DFT (PBEsol) predicts that Zr4O2SbS [P-6m2] (on the lattice of Zr4C2SbS) has a density of states within about 0.2 eV of the Fermi energy of 0.678 states/eV per atom.

r2SCAN+SOC gives MoSi2-type AlAu2 a density of states within about 0.2 eV of the Fermi energy of 0.230 states/eV per atom and a Fermi-surface average of vF of 11.80 10⁵ m/s.

r2SCAN meta-GGA gives Eu2Cu2In [Immm] a density of states within about 0.2 eV of the Fermi energy of 0.938 states/eV per atom, a spin polarisation in the vicinity of the Fermi level of 39.97 %, an isotropic shear modulus μ (Hill approximation) of 22.79 GPa, an aggregate Young's modulus Y (VRH) of 59.42 GPa, a highest spin magnetic moment among all atomic sites of 6.884 μB and a polycrystalline Poisson's ratio ν (Hill average) of 0.303.

BEEF-vdW predicts that TaNbPt2 [C2/m, #12] has a density of states within about 0.2 eV of the Fermi energy of 0.870 states/eV per atom.

r2SCAN meta-GGA predicts that NiGeSb [R-3m, #166] has a density of states within about 0.2 eV of the Fermi energy of 0.307 states/eV per atom, a Drude plasma energy ħω_p averaged over directions of 5.060 eV, an intraband plasma energy for polarisation parallel to the basal plane of 5.546 eV, a c-axis Drude plasma frequency of 3.910 eV, a product of resistivity and electron mean free path, averaged over directions of 15.71 10⁻¹⁶ Ω m² and an ab-plane ρ × λ of 13.11 10⁻¹⁶ Ω m².

DFT-LDA predicts that ZrAu2 [I4/mmm, #139] has a density of states within about 0.2 eV of the Fermi energy of 0.528 states/eV per atom, a Fermi-surface average of vF of 2.505 10⁵ m/s, an isotropic shear modulus μ (Hill approximation) of 38.36 GPa, an aggregate Young's modulus Y (VRH) of 107.5 GPa, a c11 of 193.7 GPa and a c12 of 190.1 GPa.

HSE06 hybrid DFT gives CoPt2Sn [P4/mmm, #123] (fixed RhPt2Sn cell) (remark: doubtful: the run may have ended in a false, metastable or unconverged electronic or spin state) a density of states within about 0.2 eV of the Fermi energy of 0.240 states/eV per atom, a spin polarisation in the vicinity of the Fermi level of 11.21 % and a highest spin magnetic moment among all atomic sites of 1.969 μB.

rev-vdW-DF2 gives In2B2AsSb3 [Pmm2, #25] a density of states within about 0.2 eV of the Fermi energy of 0.168 states/eV per atom.

HSE12s gives BaRh2Sn [R-3m] (+1.5% uniaxial strain along [0001], other dimensions held) a density of states within about 0.2 eV of the Fermi energy of 0.330 states/eV per atom, a Fermi-surface average of vF of 6.457 10⁵ m/s, a strain-induced change in total energy of 1.498 meV atom⁻¹ and an axial stress under uniaxial loading (tensile positive) of 1.212 GPa.

mBEEF predicts that TiCoAl5 [P4/mmm, #123] has a density of states within about 0.2 eV of the Fermi energy of 0.352 states/eV per atom.

r2SCAN meta-GGA gives AuAg [I41/amd, #141] a density of states within about 0.2 eV of the Fermi energy of 0.269 states/eV per atom, a Fermi-surface average of vF of 12.16 10⁵ m/s, a Drude plasma energy ħω_p averaged over directions of 8.216 eV, an intraband plasma energy for polarisation parallel to the basal plane of 7.893 eV, a c-axis Drude plasma frequency of 8.828 eV and a product of resistivity and electron mean free path, averaged over directions of 9.867 10⁻¹⁶ Ω m². In experiments on Au0.5Ag0.5 (alloy, Fm-3m), the plasma energy is 9.02 eV (film, Drude term of a Drude plus two-critical-point model).

HSE06 hybrid DFT gives MnP-type tungsten phosphide [Pnma, #62] (uniaxially strained by -2% along [100]) a density of states within about 0.2 eV of the Fermi energy of 0.302 states/eV per atom.